Calculated properties

[SCAN+rVV10] Fe3TiSi2 (space group P-3m1): formation energy from the elements = -0.61 eV/atom
[HSE12s] YRhNiB2C (space group I-4m2): calculated bandgap energy = 0.00 eV
[optB88-vdW] CdHg5Se2Te4 (space group Cm): average volume per atom = 35.2 Å3/atom
[r2SCAN+rVV10] Co2FeZn (space group P4/mmm): N(E) within ~0.2 eV of EF = 0.498 states/eV per atom, ⟨vF⟩ = 3.911 10⁵ m/s, spin polarisation near the Fermi level = -47.99 %, maximum spin magnetic moment on a single atom = 2.989 Bohr magnetons
[SevenNet-0 (machine-learned potential)] NaLiTe (space group F-43m): average volume per atom = 27.9 Å3/atom [expt.: NaLiTe (Pnma): volume = 25.07 Å³/atom (diffraction)]
[hybrid DFT (HSE06)] Ca4PbTe5 (space group I4/mmm), +3.6% shear strain between [100] and [001]: lowest zone-center optical phonon frequency (negative if imaginary) = 28.69 1/cm
[QSGW] SrNbNO2 (space group P4mm), +3% shear strain between [100] and [001]: calculated minimum direct energy gap = 4.170 eV [expt.: unstrained SrNbNO2 (perovskite, I4/mcm): band gap = 1.8 eV (powder, UV-vis diffuse reflectance spectroscopy)]
[DFT (PBEsol)] Nb5Ir (space group Cmmm): Debye temperature derived from elastic moduli = 343.1 K